Compound; Symmetry; Case; Method; Remark; Result; observed
Hg5Se; C2/m; -; r2SCAN+rVV10; -; formation enthalpy -0.04 eV/atom; -
La₂Zn₅Ga₃; Ibam; -; r2SCAN with the coupling to phonons; -; electronic specific heat coefficient γ calculated with r2SCAN 9.77 mJ/(mol K²); -
Fe23C6; Fm-3m; -; r2SCAN meta-GGA; -; "G 89 GPa; modulus of elasticity 236 GPa"; -
MnCr(PO₄)₂; P2₁/m; -; r2SCAN+U; -; "max. atomic moment 3.28 μB; net magnetization 0.00 T; lowest energy among non-FM spin configurations, referenced to FM -5 meV per magnetic atom"; -
Au₂TeS; Cm; -; r2SCAN meta-GGA; -; "G 10 GPa; modulus of elasticity 26 GPa"; -
Ba₄Au₂O₇; P2₁/c; -; r2SCAN+U; -; formation enthalpy -2.07 eV/atom; -
PaPdGa₅; P4/mmm; -; the bands' velocities (r2SCAN, with PBEsol's spin-orbit correction); -; ħω_p (r2SCAN, incl. any SOC correction) 3.50 eV; -
MgB4; Pnma; -; r2SCAN+rVV10; -; "G 119 GPa; modulus of elasticity 289 GPa"; -
ZrTiN₂; P4/mmm; -; r2SCAN meta-GGA; -; "G 174 GPa; modulus of elasticity 429 GPa"; -
MgMnFeTaO6; R3; -; r2SCAN+U; -; volume per atom 10.9 Å^3/atom; -
Fe₄RhGe; P4/mmm; j: 1.4, double counting: fixed, bands: r2scan, kelvin: 600; r2SCAN+DMFT at 600 K with J = 1.4 eV and a fixed double counting, paramagnetic, with an assumed rate for phonons; -; "paramagnetic ρ_DMFT(600 K) 149 uOhm cm; thermopower S (DMFT, PM phase, 600 K) 3.7 μV/K"; -
tetracalcium trialuminate (Ca₄Al₆O₁₃); I-43m; -; r2SCAN, Reuss's bound at 300 K; -; r2SCAN-calculated K_Reuss at 300 K 98.6 GPa; -
Cu₃AsSe₄; Pmn2₁; -; r2SCAN+rVV10; -; formation enthalpy -0.17 eV/atom; Cu3AsSe4 (I-42m): formation enthalpy = -157.2 kJ/mol (298 K, EMF)
Y₂Zr₂N₃; R-3m; -; DFT (PBEsol); -; formation enthalpy -1.61 eV/atom; -
Ga₄GeSb₂Se; I-42m; -; AMSET without the carriers' screening of phonons (r2SCAN's bands fitted to HSE06's, with spin-orbit coupling); -; "POP share of the total hole scattering rate at 600 K (pure crystal) 85 %; AMSET p-type PF_best/PF_worst at 600 K and the optimal doping for the best axis 1.1; p-type PF_max (AMSET, best axis, 600 K) 35.0 μW/(cm K²); σ (p = 10¹⁹ cm⁻³, 600 K, AMSET) 154 S/cm; μp from AMSET at 600 K and 10¹⁹ holes/cm³ 96 cm²/Vs"; -
rock-salt scandium arsenide; Fm-3m; -; r2SCAN meta-GGA; -; volume per atom 20.5 Å^3/atom; volume = 20.39 Å³/atom (diffraction)
VFe2AlB4; Pmmm; -; r2SCAN meta-GGA; -; "G 179 GPa; modulus of elasticity 431 GPa"; -
Y₂TiN₃; Immm; -; r2SCAN meta-GGA; -; computed bandgap energy 0.00 eV; -
Ga4SnSb2Se; I-4; -; HSE06 hybrid DFT; -; computed smallest direct band-gap energy Eg,dir 0.50 eV; -
Co₃O₂(BO₃) ludwigite; -; gap: own, wavelength: 432, thickness: 500; r2SCAN+U with independent particles and r2SCAN+U's gap, at long wavelengths; -; "long-wavelength refractive index (IPA) 2.32; Δn(ω→0) in the IPA 0.146"; -
PbCu₂O₂; C2/c; -; r2SCAN meta-GGA; -; "mass density 8.09 g/cc; E_compound − E_competing phases 15 meV/atom; E_coh 4.05 eV/atom"; -
ScMoO4; P2/c; -; r2SCAN0; -; "max. atomic moment 0.48 μB; net magnetization 0.00 T; lowest energy among non-FM spin configurations, referenced to FM -11 meV per magnetic atom"; -
Sr2MnSbO6; I4/m; -; r2SCAN meta-GGA; without scattering by spins; "phononic thermal conductivity κph parallel to the crystallographic a axis at 300 K from the BTE at the r2SCAN level 4.73 W m⁻¹ K⁻¹; lattice thermal conductivity along the b axis at 300 K (BTE, r2SCAN) 4.73 W m⁻¹ K⁻¹; κL,c(300 K) from DFT (r2SCAN) + phonon BTE 3.92 W m⁻¹ K⁻¹; average lattice thermal conductivity κL at 300 K without isotope scattering (Boltzmann transport equation, r2SCAN) 4.47 W m⁻¹ K⁻¹; largest principal value of the r2SCAN BTE lattice thermal conductivity tensor at 300 K 4.73 W m⁻¹ K⁻¹"; -
2H-tungsten ditelluride; -; -; r2SCAN+rVV10; -; "mass density 9.46 g/cc; E_compound − E_competing phases 30 meV/atom; E_coh 4.55 eV/atom"; WTe2 (orthorhombic, Pmn21): density = 9.51 g/cm³